First-principles data

According to r2SCAN+rVV10, gahnite (zinc aluminate) has a shear modulus of 110 GPa and a Young's modulus of 282 GPa. Measurements on it find a shear modulus of 95.1 GPa (gahnite, Voigt-Reuss-Hill average, Brillouin scattering) and a Young's modulus of 282 GPa (polycrystal). At the r2SCAN+rVV10 level, Hg2SnSiAs4 (I-4) shows an elongation of the equilibrium shape of 1.05, a flatness of the equilibrium shape of 1, a share of the equilibrium shape on its main form of face of 25 %, a mean surface energy of the equilibrium shape of 0.65 J/m², a formation energy of a 5 nm particle of 0.096 eV per atom and a sphericity of the equilibrium shape of 0.97.